Calculated properties

## B33 HfNi, (010) face
the study of adsorption in HSE06+D4 (starting from r2SCAN's structures) results
adsorption energy of hydrogen from HSE06 with the D4 dispersion correction: -1.02 eV
adsorption energy of sulfur from HSE06 with the D4 dispersion correction: -3.28 eV
ΔE_H* − ΔE_S* at the HSE06-D4 level: 2.26 eV

## CrNb4V2SiO20 (P2, No. 3), (010) face
band alignment in G0W0 (on r2SCAN's bands) results
IP (G0W0): 9.80 eV
electron affinity χ at the G_0W_0 level: 6.62 eV

## LiSi6N4 (P1, No. 1), neutral missing N atom
r2SCAN results
vacancy-induced change in total magnetic moment: 0.00 μ_B

## CdS2 (P-42_1m, No. 113)
r2SCAN results
magnetization M: 0.00 μ_B/atom

## Y2TiN2Se2 (I41/acd)
r2SCAN results
E_compound − E_competing phases: 43 meV per atom

## NiAs-type MnSb
r2SCAN results
density ρ: 6.79 g cm⁻³
E_compound − E_competing phases: -22 meV per atom
cohesion energy: 3.12 eV atom⁻¹
DOS at the Fermi level: 0.41 per eV per atom
measured: density 6.9 g/cm³

## PdSn2 (Cmce, No. 64)
r2SCAN results
volume: 21.8 A^3/atom
measured: PdSn2 (I41/acd): volume 21.37 Å³/atom (diffraction)

## Tl2Pb2Te3 (R-3m, No. 166)
r2SCAN+rVV10 results
modulus of rigidity: 19 GPa
elastic modulus (E): 49 GPa

## Ag8Mn7PoF48 (P1, No. 1)
r2SCAN+U results
volume: 13.2 A^3/atom

## KSn2Sb2 (C2/m, No. 12)
r2SCAN+rVV10 results
volume: 33.3 A^3/atom

## Li2Ca11Mg21Ga2O36 (P3m1)
PBE0 results
ΔHf: -2.70 eV atom⁻¹

## BaSrTiO4 (P2_12_12_1, No. 19), spin polarization neglected
r2SCAN results
volume: 16.2 A^3/atom